First-principles data

When Ca2Y3Ni10Al2 (Imm2) is calculated with DFT-r2SCAN, the formation energy is -0.32 eV/atom.
When CsSc12Ga6Te12 (P-62m, no. 189) is calculated with r2SCAN+rVV10, the net magnetization is 0.00 μB per atom.
We ran DFT-r2SCAN on the Mn2Cr5SbO12(10-10) surface (P-3m1, no. 164) and found that its γ_surf is 1.72 J/m^2.
When Cs2Ca2BiSb (Pmma, no. 51) is calculated with r2SCAN+rVV10, the formation energy is -0.98 eV/atom.
When La4Os (I4_1/amd, no. 141) is calculated with DFT (LDA), the modulus of elasticity in shear is 16 GPa and the tensile modulus is 42 GPa.
When the Ba2PtH4(101) surface (I4/mmm, no. 139) is calculated with r2SCAN+rVV10, the γ_surf is 0.68 J/m^2.
We ran r2SCAN+rVV10 on Cd3TeSeS (P3m1, no. 156) and found that its incompressibility is 51 GPa.
When Zr8O2N7 (R-3m, no. 166) is calculated with DFT-r2SCAN, the incompressibility is 161 GPa.
When Ga3Zr8Si5Te8 (P-4m2) is calculated with DFT-r2SCAN, the formation energy is -0.72 eV/atom.
We ran r2SCAN+rVV10 on NaBiS2 (C2/m, no. 12) and found that its atomic volume is 23.2 Å3/atom.
When Nb2O5 (C2/m, no. 12) (compare: structure) is calculated with RPBE, the volume calculated with the RPBE functional is 14.46 Å3/atom and the formation energy computed using the RPBE functional is -2.503 eV/atom. In experiments on it, the volume is 14.64 Å³/atom (diffraction). In experiments on Nb2O5 (phase not stated), the formation enthalpy is -463.2 kcal/mol (298 K).
We ran DFT-HSE06 on GaTe (P-3m1, no. 164) and found that its theoretical min. direct gap is 1.36 eV and its theoretical band gap with SOC is 1.17 eV. Experiment gives GaTe (P63/mmc) a smallest direct gap of 1.45 eV (film, optical transmission). Experiment gives GaTe (monoclinic layered, C2/m) a band gap of 1.66 eV (photoluminescence).